DFT results

Within r²SCAN+SOC, CuY [Cmcm] is found to have an energy of formation of -0.25 eV/atom. Measurements on CuY (Pm-3m) find a formation enthalpy of -39 kJ/mol. Au₂ScSi₂Y [P3m1] was studied in PET-MAD-S 1.6 (machine-learned potential), where its energy of formation equals -0.85 eV/atom. CoPS [Pca21] was studied in GGA-PBEsol, where its energy of formation equals -0.72 eV/atom. Within r²SCAN, La₂O₂Si [I4/mmm] is found to have an energy of formation of -2.48 eV/atom. Ba₂GeSe₄ [P2₁/m] was studied in PET-OMAD-S (machine-learned potential), where its energy of formation equals -1.35 eV/atom. PtSeTa₂Te₅ [Cm] was studied in HSE06 (remark: doubtful: it includes the strain energy of another functional's geometry), where its energy of formation equals -0.51 eV/atom. La2Si2O7 [P21] was studied in GGA-PBEsol, where its energy of formation equals -3.13 eV/atom. Ca2RuCoSn4 [Amm2] was studied in r²SCAN, where its energy of formation equals -0.38 eV/atom. PtSe₂Te₂Zr [P3̄m1] was studied in vdW-DF-cx (remark: doubtful: it includes the strain energy of another functional's geometry), where its energy of formation equals -0.60 eV/atom. Within rVV10, TaWCo3Al3 [Pmm2] (remark: doubtful) is found to have an energy of formation of -0.14 eV/atom. Within GGA-PBEsol, MgSeTeZn [Pmm2] is found to have an energy of formation of -0.74 eV/atom. Pb7S5Se2 [C2/m] was studied in r²SCAN+rVV10, where its energy of formation equals -0.71 eV/atom. Within vdW-DF3-opt1, Ag₄ScSr₂YZn₄ [C2/m] (remark: doubtful: it includes the strain energy of another functional's geometry) is found to have an energy of formation of -0.32 eV/atom. NbReSe₄ [Pm] was studied in HSE06+D3(BJ), where its energy of formation equals -0.81 eV/atom. Within r²SCAN, Li₃NbSeTe₃ [R3m] is found to have an energy of formation of -0.91 eV/atom. Within r²SCAN, Pb6Se5 [C2/m] is found to have an energy of formation of -0.51 eV/atom. Within r²SCAN, ordered Ta₀.₄Nb₀.₆ [I4/mmm] is found to have an energy of formation of 0.00 eV/atom. ordered Hf₀.₅Ti₀.₅Se₂ [C2/c] was studied in r²SCAN (remark: doubtful: it includes the strain energy of another functional's geometry), where its energy of formation equals -1.41 eV/atom. Within GGA-PBEsol, Er₂NO [R3̄m] (remark: not the ground state; doubtful: the run may have ended in a false, metastable or unconverged electronic or spin state) is found to have an energy of formation of -2.47 eV/atom. AsMnTi [P6̄2m] was studied in r²SCAN (remark: doubtful), where its energy of formation equals -0.73 eV/atom. FePdNi [Amm2] was studied in PET-OMat-S (machine-learned potential), where its energy of formation equals -0.04 eV/atom. NiO₂ [Fm3̄m] was studied in LDA, where its energy of formation equals -0.56 eV/atom. Within HSE06, CrF₆Ni [R3̄] is found to have an energy of formation of -2.56 eV/atom. Within RPA@r²SCAN, CoNa₂O₄Sc [P2/m] is found to have an energy of formation of -2.27 eV/atom. Within r²SCAN, INSr₂ [R3̄m] is found to have an energy of formation of -1.37 eV/atom. CuNV₃ [Pm3̄m] was studied in HSE06, where its energy of formation equals -0.49 eV/atom. Within r²SCAN, B₂CeNi₃ [P6/mmm] is found to have an energy of formation of -0.36 eV/atom. Mo₂SSe₇Ti₂ [P3m1] was studied in SCAN (remark: doubtful: it includes the strain energy of another functional's geometry), where its energy of formation equals -0.91 eV/atom. CrGeMn [P6₃/mmc] was studied in GGA-PBEsol, where its energy of formation equals 0.03 eV/atom. Within AM05, CdPbSe₄Sn₂ [I4/mmm] is found to have an energy of formation of -0.49 eV/atom. Co₉Cr₂Ti [P4/mmm] was studied in LDA (remark: doubtful: it includes the strain energy of another functional's geometry), where its energy of formation equals -0.18 eV/atom. Ti3Ag [Pm-3m] was studied in GGA-PBEsol, where its energy of formation equals 0.06 eV/atom.